Simulation summary

| formula | symmetry | case | expt. | theory | max. atomic spin moment ms [μB] |
|---|---|---|---|---|---|
| InCrO3 | No. 161 | under biaxial strain of -2% in the (11-20) plane | unstrained InCrO3 (Pnma): ordered moment = 2.5 μB (for Cr, 1.5 K, neutron powder diffraction) | DFT-LDA | 2.995 |
| KFeCl3 | Pnma | - | ordered moment = 4.1 μB (for Fe, 4.2 K, neutron powder diffraction) | GGA-PBEsol | 3.408 |
| FeScO3 | No. 155 | at 4 GPa | FeScO3 (R3c) at ambient pressure: ordered moment = 3.71 μB (for Fe, roughly, at 5 K) | r2SCAN+rVV10 | 3.764 |
| PrBi2O4I | No. 123 | - | - | PBE+U | 1.907 |